At the GFN1-xTB (tight binding) level, Ru (+2% [11̄00] uniaxial strain) shows an average volume per atom of 14.2 Å^3/atom. When unstrained Ru (P63/mmc) is measured, the volume is 13.55 Å³/atom (diffraction). At the HISS level, Cs2MgIBr3 [Immm] (remark: doubtful: it includes the strain energy of another functional's geometry) shows a formation energy referenced to the I4/mmm phases of Cs₂MgBr₄ and Cs₂MgI₄ of 28.49 meV atom⁻¹. According to r2SCAN+D3(BJ), AgAuS [P21/m] (+1% biaxial strain in the (100) plane) has an average volume per atom of 22.0 Å^3/atom. At the DFT-PBEsol level, Sn₉C (tin carbide) [R3m] (remark: without LO-TO splitting) shows a highest phonon wavenumber at q = 0 (without LO–TO splitting) of 510 cm⁻¹. According to TPSS, KNaLiP (potassium sodium lithium phosphide) [R3m] (remark: doubtful: it includes the strain energy of another functional's geometry) has a formation enthalpy of -0.43 eV per atom. At the r2SCAN+SOC level, intermetallic Ca₄Pd₄ZnAg [C2/m] shows a computed energy band gap of 0.00 eV. At the DFT-PBEsol level, PdNiAuIn [Pmmm] (-3% biaxial strain in the (001) plane) (remark: without LO-TO splitting) shows a highest phonon wavenumber at q = 0 (without LO–TO splitting) of 225 cm⁻¹. At the DFT-HSE06 level, D022 Pd₃Ta (+3.6% [100] uniaxial strain) shows an average volume per atom of 15.2 Å^3/atom. As measured, unstrained Pd3Ta (I4/mmm) has a volume of 15.01 Å³/atom (diffraction).